{"compound": "orthorhombic Ni3PdB2", "space_group": "Fmm2", "system": "uniaxial [100] strain of +1%", "method": "BEEF-vdW", "density of states within about 0.2 eV of the Fermi energy [states/eV per atom]": 0.584, "strain energy per atom [meV per atom]": 0.605, "stress along the uniaxial loading direction (positive for tension) [GPa]": 2.164}
{"compound": "tetragonal Bi2Cr2Ra", "space_group": "I4/mmm", "method": "GGA-PBEsol", "magnetic moment per atom [Bohr magnetons per atom]": 0.00}
{"compound": "rhombohedral In2NP", "space_group": "R3m", "system": "at a pressure of 8 GPa", "method": "PET-MAD-S 1.6 (machine-learned potential)", "atomic volume [Å³/atom]": 18.8}
{"compound": "trigonal Ga3Au4P3", "space_group": "P3m1", "method": "r²SCAN", "density of states within about 0.2 eV of the Fermi energy [states/eV per atom]": 0.302}
{"compound": "monoclinic C5H5NO3S", "space_group": "P2_1/c", "system": "at a pressure of 6 GPa", "method": "PET-OMat-S+D3(BJ) (machine-learned potential)", "lowest optical-branch frequency at the BZ center (negative for an imaginary mode) [cm-1]": 37.90}
{"compound": "Ba2Y2O5", "space_group": "P21/c", "method": "r²SCAN", "remark": "doubtful: the cell's symmetry or starting geometry may have kept it from a lower structure", "median optical transition energy [eV]": 8.400}
{"compound": "rhombohedral silver cyanide", "space_group": "R3m", "system": "(11-20) plane strained biaxially by +1%, remaining dimensions unchanged", "method": "LDA", "remark": "doubtful: it relaxed to a cell whose proportions differ from the given one's by over 8%", "computed band gap [eV]": 2.47}
{"compound": "Au2Ga2C3", "space_group": "R3m", "method": "PET-MAD-S 1.6 (machine-learned potential)", "remark": "without LO-TO splitting", "top zone-centre optical mode [cm-1]": 618}
{"compound": "RbAg3I6", "space_group": "Cmmm", "method": "HSE", "density of states within about 0.2 eV of the Fermi energy [states/eV per atom]": 0.237}
{"compound": "hexagonal Nb3Se2Te4", "space_group": "P-6m2", "method": "r2SCAN+SOC", "density of states within about 0.2 eV of the Fermi energy [states/eV per atom]": 0.990}
{"compound": "tetragonal PdMgBN", "space_group": "P4/nmm", "method": "r²SCAN", "atomic volume [Å³/atom]": 12.0}
{"compound": "triclinic C9H5N", "space_group": "P-1", "system": "at a pressure of 1 GPa", "method": "rVV10", "atomic volume [Å³/atom]": 10.1, "experimental value": "C9H5N (P-1) at ambient pressure: volume = 11.28 Å³/atom (120 K, diffraction)"}
{"compound": "post-perovskite gallium oxide", "method": "GGA-PBEsol", "atomic volume [Å³/atom]": 9.3, "experimental value": "Ga2O3 (C2/m): volume = 10.44 Å³/atom (273 K, diffraction)"}
{"compound": "orthorhombic Hf2InYO7", "space_group": "Imma", "method": "r2SCAN+rVV10", "ΔH_f [eV/atom]": -3.32}
{"compound": "YGaCl6", "space_group": "R-3", "method": "HSE", "computed band gap [eV]": 4.33}
{"compound": "antiperovskite SnBa3O", "system": "+1.5% (001) biaxial strain", "method": "BLYP", "strain energy per atom [meV per atom]": 2.747, "mean in-plane stress σ_∥ (positive = tensile) [GPa]": 0.910}
{"compound": "AgCo2Sn4", "space_group": "R-3m", "method": "PET-OMat-S (machine-learned potential)", "modulus of rigidity (Hill average) [GPa]": 32.59, "Young's modulus E in the Hill approximation [GPa]": 86.16, "c11 [GPa]": 122.5, "c12 [GPa]": 62.55, "c13 [GPa]": 54.24, "c33 [GPa]": 138.2}
{"compound": "rhombohedral AlCdAsTe", "space_group": "R3m", "system": "constrained to the CdAlSbTe lattice", "method": "r²SCAN", "c33 [GPa]": 78.92, "c44 [GPa]": 21.25, "Poisson's ratio (Voigt–Reuss–Hill average)": 0.191, "isotropic aggregate V_P [km/s]": 3.662, "aggregate shear-wave velocity V_S [km/s]": 2.265, "Debye temperature from elastic constants [K]": 234.1}
{"compound": "orthorhombic Pd5Re", "space_group": "Cmmm", "method": "r2SCAN+SOC", "computed band gap [eV]": 0.00}
{"compound": "tetragonal LiMgSrSi2", "space_group": "P4_2/mmc", "method": "PET-OMat-S (machine-learned potential)", "modulus of rigidity (Hill average) [GPa]": 36.90, "Young's modulus E in the Hill approximation [GPa]": 87.10, "c11 [GPa]": 81.00, "c12 [GPa]": 26.25, "c13 [GPa]": 24.28, "c33 [GPa]": 97.95}
{"compound": "triclinic C10H9N3", "space_group": "P-1", "method": "HSE06+D3", "atomic volume [Å³/atom]": 10.0, "experimental value": "volume = 10.40 Å³/atom (200 K, diffraction)"}
{"compound": "SrLaGaO4", "space_group": "I4mm", "system": "on the lattice of SrLaAlO4", "method": "TPSS", "electron effective mass m* [m₀]": 0.61}
{"compound": "monoclinic AgIrS4", "space_group": "P2/m", "method": "r²SCAN", "bulk modulus B [GPa]": 65}
{"compound": "hexagonal LaCmBr3Cl3", "space_group": "P-6", "system": "uniaxial [11-20] strain of +3%", "method": "r²SCAN", "magnetic moment per atom [Bohr magnetons per atom]": 0.88}
{"compound": "monoclinic PbAs", "space_group": "C2/m", "method": "HSE", "density of states within about 0.4 eV of the Fermi energy [states/eV per atom]": 0.132}
{"compound": "RaMoF6", "space_group": "R-3m", "system": "+1% biaxial strain in the (11-20) plane", "method": "r²SCAN", "remark": "doubtful: the cells may be in different spin or electronic states, so their differences needn't come from the stated change", "strain energy per atom [meV per atom]": -17.32}
{"compound": "Y2Pt2O5", "space_group": "P42/m", "method": "LDA+U", "hole effective mass (harmonic mean over directions) [m₀]": 3.925}
{"compound": "trigonal Fe3LaSr2O9", "space_group": "P-3m1", "system": "+0.5% (0001) biaxial strain", "method": "r²SCAN", "a-axis length [Å]": 5.476, "unit-cell parameter c [Å]": 6.650, "ρ [g/cm³]": 6.016, "average distance from each atom to its closest neighbor [Å]": 2.086, "minimum distance from Fe to its nearest neighbors [Å]": 1.924, "longest center-to-vertex distance in the Fe coordination polyhedron [Å]": 1.936}
{"compound": "Sr2CPNIBr", "space_group": "Pm", "system": "on the lattice of Ba2CPNIBr", "method": "HSE", "computed smallest valence-to-conduction band gap at the same k-point [eV]": 3.601}
{"compound": "tetragonal NiPt2Fe", "space_group": "P4/mmm", "system": "+0.75% (001) biaxial strain", "method": "GGA-PBEsol", "atomic volume [Å³/atom]": 13.3}
{"compound": "tetragonal ZrSiC2", "space_group": "P-4m2", "method": "GGA-PBEsol", "ΔH_f [eV/atom]": 0.07}
{"compound": "rhombohedral CuKF6", "space_group": "R-3", "method": "GGA-PBEsol", "bulk modulus B [GPa]": 16}